Simulation summary

| crystal | space group | system | measured | theory | volume [Å3/atom] |
|---|---|---|---|---|---|
| cubic Mo<sub>3</sub>Ni | #223 | - | - | SOGGA | 14 |
| CsKPdGe2 | P-6m2 | - | - | DFT-r2SCAN | 42 |
| trigonal ordered ZnS<sub>0.25</sub>Se<sub>0.75</sub> | #156 | at 6 GPa | - | DFT-r2SCAN | 20 |
| tetragonal Hf<sub>2</sub>WPd | #123 | - | - | rev-vdW-DF2 | 18 |
| ScAl3N4 | Amm2 | - | - | DFT-r2SCAN | 12 |
| AlB2-type niobium diboride | - | - | - | MS2 | 9 |
| tetragonal HfRuCoP<sub>2</sub> | #119 | - | - | DFT-r2SCAN | 13 |
| monoclinic TlInPbBr<sub>2</sub>I<sub>2</sub> | #8 | - | - | r2SCAN+rVV10 | 38 |
| tetragonal Ti<sub>4</sub>NiAg | #123 | - | - | DFT-HSE06 | 16 |
| triclinic bismuth sulfobromide | #2 | - | BiSBr (Pnma): volume 26.00 Å³/atom (diffraction) | PET-OMAD-S+D3(BJ) (machine-learned potential) | 25 |
| tetragonal Pd<sub>2</sub>PtSn | #123 | (001) biaxial strain, ε = -3% | - | MACE-MPA-0 (machine-learned potential) | 16 |
| Sc2AgGa3 | Pmm2 | at 4 GPa | - | DFT-HSE06 | 17 |